Calculated properties

Compound	Space group	Case	Theory	Remark	Result	experiment
hexagonal AlN3Ti4	#194	Ta substituting for Al, with 25% tantalum	r²SCAN	doubtful: the moment doesn't fit the electron count, so bands are partly filled on this k-mesh	net spin magnetisation per cell 0.926 Bohr magnetons; maximum spin magnetic moment on a single atom 0.194 Bohr magnetons	-
tetragonal GeRh4Sb3Sr2	#115	neutral Rh vacancy (site 1 of 3), 30-atom cell, chemical potentials of the pure elements	GGA-PBEsol	-	formation enthalpy 1.02 eV	-
scheelite-type YVO4	I41/a	-	GW (G0W0@r2SCAN)	-	computed widest band gap in the vicinity of the Fermi level 5.009 eV; computed E_LUMO − E_HOMO 5.009 eV	YVO4 (zircon, I41/amd): band gap = 3.8 eV (single crystal, optical absorption and reflectance)
tetragonal CaNi5Sc4(110) slab	#123	thickness t = 9.0 Å	GGA-PBEsol	-	density of states within about 0.2 eV of the Fermi energy 0.656 states/eV per atom	-
trigonal CuMg3PtY3Zn	#143	neutral Mg vacancy, supercell of 27 atoms	r²SCAN	-	average outward displacement of the defect's nearest neighbors -0.007 Å; greatest distance moved by any host atom 0.151 Å	-
GaNiSc2	-	(110) film, thickness t ≈ 9 Å (ordered-cell indices), Cu substitution at the outermost Ni sites	r²SCAN	-	density of states within about 0.2 eV of the Fermi energy 0.764 states/eV per atom	-
monoclinic BaFeN3(010) slab	#12	thickness t = 4.4 Å	GGA-PBEsol	-	surface energy σ 0.46 J/m2	-
triclinic Hg5SeTe5Zn	#1	Sb substituting for Te (site 4 of 5), site fraction 1/15	r²SCAN	-	cell parameter a 4.531 Å; b-axis lattice constant 9.089 Å; c lattice constant 10.19 Å; average nearest-neighbor distance at the 4-coordinate dopant site 2.689 Å; relative change in volume per atom -0.303 %	-
beta-MgMoO4	#12	Sn substituting for Mo (site 2 of 2), site fraction 1/4	GGA-PBEsol	-	energy of substitution 7.09 eV	-
orthorhombic BaSSe	#63	sheet, layer count 2	rev-vdW-DF2	-	cleavage energy Ecl 0.42 J/m2	-
tetragonal AgFeSc2(110) slab	#123	thickness t = 4.4 Å	WC	doubtful	electron work function 2.42 eV	-
tetragonal Bi4La2Rh	#115	neutral La self-interstitial, supercell of 28 atoms	HSEsol	-	density of states within about 0.4 eV of the Fermi energy 0.443 states/eV per atom	-
tetragonal CHfN3Zr3(110) slab	#99	thickness t = 6.9 Å	HISS	-	electron work function 2.23 eV	-
RbBaHgBi	F-43m	-	HSE03	-	conduction-band effective mass 0.18 m_e	-
Nb2VNi	Ama2	-	SOGGA	-	density of states within about 0.4 eV of the Fermi energy 1.222 states/eV per atom; mixing enthalpy with respect to Pm-3n V3Ni and Pm-3n Nb3Ni 38.28 meV per atom	-
monoclinic BiInS2(010) slab	#11	thickness t = 11.1 Å	LDA	doubtful: it includes the strain energy of another functional's geometry	surface energy σ 0.48 J/m2	-
monoclinic Fe7Hf2	#12	neutral O in an interstitial position, 36-atom supercell, Hf-rich conditions	r²SCAN	doubtful	formation enthalpy -3.27 eV	-
LiIO3	P3	neutral I vacancy, 30-atom cell	mBJ	doubtful	computed widest band gap in the vicinity of the Fermi level 2.081 eV	undoped LiIO3 (P63): band gap = 4.0 eV (298 K)
Ta2Nb5	R-3m	-	PBEsol+DMFT	-	max. long-lived d moment (PM state) 0.149 Bohr magnetons; largest instantaneous d-shell magnetic moment 1.745 Bohr magnetons; quasiparticle mass enhancement 1.087	-
In2Ga3N5	Cm	neutral N interstitial, 30-atom cell, from the pure elements	GGA-PBEsol	doubtful: it relaxed to a cell whose proportions differ from the given one's by over 8%	formation enthalpy 3.40 eV	-
hexagonal BiNaSr	#189	-	GGA-PBEsol	-	V/N 32.6 Å^3/atom	-
orthorhombic AsCaCu4Sb	#65	-	GGA-PBEsol	-	density of states within about 0.4 eV of the Fermi energy 0.246 states/eV per atom; mixing enthalpy with respect to P42/mnm CaCu4Sb2 and P42/mnm CaCu4As2 11.82 meV per atom	-
trigonal ordered CdS0.375Se0.625	#156	As substituting for Se (site 2 of 5), site fraction 1/15	GGA-PBEsol	doubtful: the moment doesn't fit the electron count, so bands are partly filled on this k-mesh	net spin magnetisation per cell 0.551 Bohr magnetons; maximum spin magnetic moment on a single atom 0.154 Bohr magnetons	-
tetragonal Ni6Pd	#139	Co substituting for Ni (site 2 of 3), site fraction 1/30	N12	-	density of states within about 0.4 eV of the Fermi energy 1.517 states/eV per atom; near-EF spin polarization -59.73 %; net spin magnetisation per cell 19.35 Bohr magnetons; maximum spin magnetic moment on a single atom 1.723 Bohr magnetons	-
trigonal S5Se5Sn3Zr2	#156	I substituting for Se (site 5 of 5), site fraction 1/15	LDA	doubtful	net spin magnetisation per cell 0.001 Bohr magnetons; maximum spin magnetic moment on a single atom 0.000 Bohr magnetons	-
tetragonal BaIrRhSi2(100) slab	#119	thickness t = 4.1 Å	GGA-PBEsol	-	surface energy σ 1.57 J/m2	-
SrMnSi	-	(100) film, about 10 Å thick (on the ordered crystal's own axes), with Ba for the outermost Sr	HSE	-	density of states within about 0.2 eV of the Fermi energy 0.296 states/eV per atom; near-EF spin polarization 9.49 %; maximum spin magnetic moment on a single atom 3.448 Bohr magnetons	-
Sc2Nb2Fe2Si3Ge	Cm	-	r²SCAN	-	V/N 15.4 Å^3/atom	-
orthorhombic AgIn2Sr	#63	neutral Ag vacancy, 32-atom cell, chemical potentials of the pure elements	r2SCAN+SOC	doubtful: it includes the strain energy of another functional's geometry	formation enthalpy 0.95 eV	-
tetragonal Cu2MgSnTe4	#121	Hf substituting for Sn, site fraction 1/4	MACE-MPA-0 (machine-learned potential)	-	energy of substitution -0.64 eV	-
FeCo4Pt5	Pmmm	neutral H interstitial, 40-atom cell, from the pure elements	PET-OMat-S (machine-learned potential)	-	formation enthalpy 0.32 eV	-
monoclinic Al2In2N3P	#6	As substituting for N (site 1 of 3), site fraction 1/12	r2SCAN+SOC	-	density of states within about 0.4 eV of the Fermi energy 0.034 states/eV per atom	-